| formula | symmetry | case | method | remark | result | measured |
|---|---|---|---|---|---|---|
| Mn<sub>3</sub>SnN | R-3m | under biaxial strain of +1.6% in the (0001) plane | PBE | - | a-axis length 5.645 Å; unit-cell parameter c 7.013 Å; calculated density 7.659 g/cm3; average nearest-neighbor distance 2.169 Å; shortest bond length from N to its first coordination sphere 2.005 Å; first-shell N bond distance (max.) 2.005 Å | - |
| WPtS<sub>2</sub>Se<sub>2</sub> | C2/m | - | revTPSS | - | DOS within ~0.2 eV of E<sub>F</sub> 0.445 states/eV per atom | - |
| Co<sub>3</sub>TeO<sub>6</sub> | R3 | - | PBEsol | not the ground state | maximum site-projected spin moment 2.478 μ_B | ordered moment 2.87 μB (for Co, 1.5 K, neutron powder diffraction) |
| Pt<sub>2</sub>GaSb | Pmn2<sub>1</sub> | under biaxial strain of +1.2% in the (001) plane | PBEsol | - | a-axis length 3.870 Å; unit cell dimension b 6.078 Å; unit-cell parameter c 6.065 Å; calculated density 13.54 g/cm3; average nearest-neighbor distance 2.593 Å; shortest bond length from Sb to its first coordination sphere 2.674 Å | - |